First-principles data

At the PET-OMat-S (machine-learned potential) level, K2TeCl4I2 (I4/m) (remark: without LO-TO splitting) shows a highest-frequency Γ mode without LO–TO splitting of 253 cm⁻¹.
According to SevenNet-0 (machine-learned potential), Sn5Si8C (R3m) (remark: doubtful: it relaxed to a cell whose proportions differ from the given one's by over 8%; without LO-TO splitting) has a highest-frequency Γ mode without LO–TO splitting of 464 cm⁻¹.
According to PET-OMat-S (machine-learned potential), Hf4MnCu (P4/mmm) (remark: without LO-TO splitting) has a highest-frequency Γ mode without LO–TO splitting of 186 cm⁻¹.
According to PET-MAD-S 1.6 (machine-learned potential), Nb4CdGaC2 (P-6m2) (remark: without LO-TO splitting) has a highest-frequency Γ mode without LO–TO splitting of 607 cm⁻¹.
According to SevenNet-0 (machine-learned potential), Ba4NiTaO8 (Cmmm) (remark: without LO-TO splitting) has a highest-frequency Γ mode without LO–TO splitting of 716 cm⁻¹.
According to DFT-PBEsol, Na3PuO4 (Fmmm) (+3.6% biaxial strain in the (001) plane) (remark: without LO-TO splitting) has a highest-frequency Γ mode without LO–TO splitting of 591 cm⁻¹.
According to MACE-MPA-0 (machine-learned potential), Sc2BC2 (I4/mmm) (remark: without LO-TO splitting) has a highest-frequency Γ mode without LO–TO splitting of 1326 cm⁻¹.
According to Stillinger-Weber (force field), Hg3SeTe2 (I-4m2) (at 4 GPa) (remark: without LO-TO splitting) has a highest-frequency Γ mode without LO–TO splitting of 219 cm⁻¹.
According to DFT-PBEsol, Pd2AlSi (P21/c) (remark: without LO-TO splitting) has a highest-frequency Γ mode without LO–TO splitting of 390 cm⁻¹.
According to PBEsol+D3(BJ), rhombohedral As (-2.4% biaxial strain in the (0001) plane) (remark: doubtful: it relaxed to a cell whose proportions differ from the given one's by over 8%; without LO-TO splitting) has a highest-frequency Γ mode without LO–TO splitting of 227 cm⁻¹. Measurements on unstrained As (R-3m) find a highest zone-centre phonon of 255.7 cm⁻¹ (single crystal, Raman scattering at room temperature).
According to PET-OMAD-S (machine-learned potential), SiSn (P63mc) (remark: without LO-TO splitting) has a highest-frequency Γ mode without LO–TO splitting of 338 cm⁻¹.
At the MACE-MPA-0 (machine-learned potential) level, W2Ru5Co (Amm2) (remark: without LO-TO splitting) shows a highest-frequency Γ mode without LO–TO splitting of 214 cm⁻¹.
At the SevenNet-l3i5+D3(BJ) (machine-learned potential) level, CsCdIrCl6 (P312) (remark: without LO-TO splitting) shows a highest-frequency Γ mode without LO–TO splitting of 322 cm⁻¹.
At the MACE-MPA-0 (machine-learned potential) level, hcp Ni (P63/mmc) (-1% biaxial strain in the (10-10) plane) (remark: without LO-TO splitting) shows a highest-frequency Γ mode without LO–TO splitting of 296 cm⁻¹.
According to PET-OMat-S (machine-learned potential), Sn2Cd6Se6TeS (Imm2) (remark: without LO-TO splitting) has a highest-frequency Γ mode without LO–TO splitting of 173 cm⁻¹.
At the DFT-PBEsol level, CoAl4Ni2Cu (P4mm) (remark: without LO-TO splitting) shows a highest-frequency Γ mode without LO–TO splitting of 389 cm⁻¹.
According to MACE-MPA-0 (machine-learned potential), La2Rh4CuBi3 (P-4m2) (remark: doubtful: it relaxed to a cell whose proportions differ from the given one's by over 8%; without LO-TO splitting) has a highest-frequency Γ mode without LO–TO splitting of 178 cm⁻¹.
According to DFT (LDA), Ba2PtIrSb2 (P-6m2) (remark: without LO-TO splitting) has a highest-frequency Γ mode without LO–TO splitting of 202 cm⁻¹.
At the r²SCAN+D3(BJ) level, C14H30Cl2N4O8 (P1) (at 3 GPa) (remark: doubtful: the cell isn't fully relaxed; without LO-TO splitting) shows a highest-frequency Γ mode without LO–TO splitting of 3503 cm⁻¹.
According to MACE-MPA-0+D3(BJ) (machine-learned potential), Ba2GaNbO6 (Fm-3m) (remark: without LO-TO splitting) has a highest-frequency Γ mode without LO–TO splitting of 754 cm⁻¹.
At the PET-MAD-S 1.6 (machine-learned potential) level, Au6In2Sn (C2/m) (remark: without LO-TO splitting) shows a highest-frequency Γ mode without LO–TO splitting of 142 cm⁻¹.
At the PET-OMat-S (machine-learned potential) level, Ni2CuSb (P4/mmm) (remark: without LO-TO splitting) shows a highest-frequency Γ mode without LO–TO splitting of 218 cm⁻¹.
At the DFT-PBEsol level, Sr2In6Cd (P-3m1) (remark: without LO-TO splitting) shows a highest-frequency Γ mode without LO–TO splitting of 150 cm⁻¹.
According to r²SCAN+D3(BJ), S2As2O9 (P21/c) (at 1.5 GPa) (remark: without LO-TO splitting) has a highest-frequency Γ mode without LO–TO splitting of 1307 cm⁻¹.